DFT results

triclinic CuWO4 in P-1, #2; vdW-DF-cx (remark: in its own antiferromagnetic order); magnetic moment 0.00 μB per atom
C15 GdPt2; revPBE+D3 (remark: in its own antiferromagnetic order); magnetic moment 0.00 μB per atom; vs experiment: saturation moment per atom 2.26 μB
Cr5Si3 in I4/mcm; B3LYP; magnetic moment 0.05 μB per atom
CaFeSi2O6 hedenbergite; revPBE+D3 (remark: in its own antiferromagnetic order); magnetic moment 0.00 μB per atom
spinel FeCr2S4; HSEsol; magnetic moment 0.29 μB per atom; vs experiment: saturation moment per atom 0.227 μB (spinel)
rock-salt MnO in Fm-3m; PBE+D3 (remark: D3 may have made this false; in its own antiferromagnetic order); magnetic moment 0.00 μB per atom
LiNiPO4 in Pnma, #62; revPBE+D3 (remark: D3 may have made this false; in its own antiferromagnetic order); magnetic moment 0.00 μB per atom
Be3Mn4Si3O12S in P-43n; PBE+D3 (remark: D3 may have made this false; in its own antiferromagnetic order); magnetic moment 0.00 μB per atom
Ca2Fe2O5 in Pnma; hybrid DFT (HSE06) (remark: in its own antiferromagnetic order); magnetic moment 0.00 μB per atom
L12 ThRh3; OFR2; magnetic moment 0.00 μB per atom
GdAg2 in I4/mmm, #139; HSE06+D3 (remark: in its own antiferromagnetic order); magnetic moment 0.00 μB per atom
Zr2Ga in I4/mcm, #140; BLYP; magnetic moment 0.00 μB per atom
RbFeMo2O8 in P-3m1; PBE0 (remark: in its own antiferromagnetic order); magnetic moment 0.00 μB per atom
lacunar spinel GaMo4S8 in F-43m, #216; BLYP; magnetic moment 0.08 μB per atom
Ir; revPBE; magnetic moment 0.00 μB per atom
EuWO4 in I41/a, #88; revPBE; magnetic moment 1.17 μB per atom
C14 NbFe2; DFT (r2SCAN); magnetic moment 1.48 μB per atom
layered LiVO2 in R-3m; hybrid DFT (HSE06) (remark: in its own antiferromagnetic order); magnetic moment 0.00 μB per atom
inverse spinel NiFe2O4 in Imma, #74; vdW-DF2; magnetic moment 0.28 μB per atom; vs experiment: NiFe2O4 (spinel, Fd-3m): saturation moment per atom 0.329 μB (low temperature)
full-Heusler Mn2VAl; AM05; magnetic moment 0.49 μB per atom; vs experiment: saturation moment per atom 0.5 μB (L2_1 Heusler)
dolerophanite (Cu2O(SO4)); r2SCAN+rVV10 (remark: in its own antiferromagnetic order); magnetic moment 0.00 μB per atom; vs experiment: CuS0.5O2.5 (alloy, C2/m): saturation moment per atom 0.0575 μB (along b, 1.5 K, neutron diffraction)
inverse spinel MgFe2O4 in Imma, #74; vdW-DF3-opt2; magnetic moment 0.02 μB per atom; vs experiment: MgFe2O4 (alloy, Fd-3m): saturation moment per atom 0.1765 μB (91% dense, 10 K, M-H loops to 90 kOe)
NiSO4 in Cmcm, #63; r2SCAN+D3 (remark: in its own antiferromagnetic order); magnetic moment 0.00 μB per atom
Heusler Ni2VSn in Fm-3m, #225; revPBE+D3 (remark: in its own antiferromagnetic order); magnetic moment 0.00 μB per atom
L21 Mn2VGa; PBE+D3; magnetic moment 0.49 μB per atom; vs experiment: saturation moment per atom 0.415 μB (L2_1)
Cr5Ge3 in I4/mcm, #140; B3LYP (remark: in its own antiferromagnetic order); magnetic moment 0.00 μB per atom
CsCeCdSe3 in Cmcm, #63; PBE+D3; magnetic moment 0.17 μB per atom
Eu3Sb4S9 in Pnma, #62; DFT (r2SCAN); magnetic moment 1.30 μB per atom
L12 Fe3Pt in Pm-3m, #221; BEEF-vdW; magnetic moment 2.19 μB per atom; vs experiment: saturation moment per atom 2.2 μB (Cu3Au (L1_2) type, ordered, extrapolated to 0 K, magnetization)
Ir3Ge7-type Mo3Sb7; HSEsol; magnetic moment 0.00 μB per atom
CaCu5-type LaNi5; r2SCAN+D3; magnetic moment 0.29 μB per atom
kagome-staircase Ni3V2O8; HSE06+D3 (remark: D3 may have made this false); magnetic moment 0.15 μB per atom